NbTaO5 in Cm by HSE06@PBE -> calculated Eg (direct) 4.802 eV
GeZrO4 in P-4m2 by HSE03 -> calculated Eg (direct) 2.107 eV
NbAlSr3O7 in I4mm, biaxially strained by +1% in the (001) plane, cell otherwise fixed by GGA-PBEsol -> calculated Eg (direct) 0.652 eV
InScN2 in R-3m, uniaxially strained by +3% along [0001] by HSEsol+SOC -> calculated Eg (direct) 3.044 eV
PbSe, two-dimensional structure, in-plane strain: +4.8%, biaxial by GGA-PBE -> calculated Eg (direct) 1.451 eV
Al5In3Sb8 in Cm by r²SCAN -> calculated Eg (direct) 1.220 eV
SnZnO3 in R32 by HSE06+D3(BJ) -> calculated Eg (direct) 3.009 eV [measured: SnZnO3 (R-3): band gap = 3.7 eV (powder, optical absorption)]
Zr3Si3N8 in R-3m, uniaxially strained by +1.5% along [11-20] by r²SCAN+rVV10 -> calculated Eg (direct) 1.882 eV
In2ClI in Amm2 by GW (G0W0 from PBEsol) -> calculated Eg (direct) 1.964 eV
Zr2SrBaO6 in P4/mmm, -0.8% biaxial strain parallel to (110) by HSE06@PBE -> calculated Eg (direct) 5.348 eV
HfGeO4 in P-4m2 by HSE06@PBE -> calculated Eg (direct) 2.370 eV
AlGa3P4 in P3m1 by GGA-PBE -> calculated Eg (direct) 1.411 eV
Zn3HgS2Se2 in Amm2, +1% biaxial strain parallel to (010) by PBE0@PBE -> calculated Eg (direct) 2.470 eV
ZnMgAsF in P3m1, pressurized to 4 GPa by HSE06@PBE -> calculated Eg (direct) 2.027 eV
RbCsO in F-43m, -1.5% biaxial strain parallel to (001) by GGA-PBE -> calculated Eg (direct) 2.249 eV
PAsO4 in Pnma by HSE06@PBE -> calculated Eg (direct) 6.513 eV